DFT results

Bi2Te [P-3m1] by DFT-LDA => enthalpy of formation -0.1 eV per atom
Cu6S5 [R-3] by r2SCAN meta-GGA => enthalpy of formation 0.0 eV per atom
Al3AuGa2 [Cmcm, no. 63] by DFT (PBEsol) => enthalpy of formation -0.2 eV per atom
CaSb2O4 [C2/m] by r2SCAN+rVV10 => enthalpy of formation -2.1 eV per atom
Al2KNaSe4 [P4/mcc, no. 124] by r2SCAN+rVV10 => enthalpy of formation -1.3 eV per atom
PbPt [P63/mmc, no. 194] by r2SCAN meta-GGA => enthalpy of formation -0.3 eV per atom; vs lab value: formation enthalpy = -69 kJ/mol (give or take 0.034, by direct synthesis calorimetry)
KSr3SiCl3 [Pm-3m] by r2SCAN+rVV10 => enthalpy of formation -1.9 eV per atom
IrLu2Rh [P4/mmm, no. 123] by r2SCAN meta-GGA => enthalpy of formation -1.0 eV per atom